Calculated properties

| crystal | space group | case | method | remark | result | observed |
|---|---|---|---|---|---|---|
| orthorhombic Ni3Pt3Si2 | No. 47 | - | PET-OMat-S (machine-learned potential) | - | bulk modulus B0 221 GPa | - |
| Y2Cl3Br3 | Pm | - | GGA-PBEsol | doubtful | electron effective mass 1.60 m₀ | - |
| rhombohedral barium titanate | - | -3% uniaxial strain along [0001] | rigid-ion Morse (force field) | doubtful | mean atomic volume 12.6 Å³ per atom | unstrained BaTiO3 (R3m): volume = 12.84 Å³/atom (diffraction) |
| Co2Pd3Si10 | I4/mmm | +0.8% biaxial strain in the (001) plane | MACE-MPA-0 (machine-learned potential) | - | mean atomic volume 15.0 Å³ per atom | - |